Computed values

We ran r²SCAN on K₂Zn₆O₇ (No. 136) and found that its lattice constant a is 10.85 Å, its lattice constant c is 3.326 Å, its density is 4.944 g/cm³ and its mean distance to the nearest neighbour is 2.039 Å. Experimentally, unstrained BaTiO3 (tetragonal, P4mm) has a smallest direct gap of 3.05 eV (single crystal, 298 K, from k^2 extrapolation, optical absorption edge). We ran PBE on tetragonal BaTiO₃ (-0.75% biaxial strain in the (001) plane) and found that its calculated smallest direct gap is 2.419 eV. We ran SevenNet-l3i5 (machine-learned potential) on PbGe₂SiO₈ (No. 5) and found that its volume is 16 Å³/atom. When Ga₅AlP₆ (No. 8) (+2% biaxial strain in the (001) plane) is calculated with PBEsol, the volume is 21 Å³/atom. When B2 ScAg is calculated with vdW-DF-C09, the bulk modulus is 96 GPa. We ran LDA on AuSn4 (Ccce) and found that its longest distance from Au to its first shell of neighbours is 2.867 Å. Experimentally, Si0.5Ge0.5 (diamond-type random alloy, Fd-3m) has a highest zone-centre phonon of 490 cm⁻¹ (film, 300 K, Raman scattering). We ran PET-OMat-S (machine-learned potential) on 2H-Si₀.₅Ge₀.₅ (+2% biaxial strain in the (0001) plane) (remark: without LO-TO splitting) and found that its highest zone-center phonon is 385 cm-1. When BaO₆BrCl (No. 9) (+1.6% biaxial strain in the (010) plane) is calculated with PBEsol, the volume is 18 Å³/atom. When Ba2BiTaO6 (R-3) is calculated with r²SCAN, the volume is 16 Å³/atom. We ran PBE+rVV10L on Ag₂PdSn (No. 156) and found that its density of states within about 0.2 eV of the Fermi level is 0.315 states/eV per atom. Experiment gives NiAl (Pm-3m) a bulk modulus of 166 GPa. We ran PBE on NiAl (R-3m) (started as C2/m) and found that its bulk modulus is 142 GPa. We ran rev-vdW-DF2 on ZrSiN2O (Cc) and found that its calculated band gap is 3.4 eV.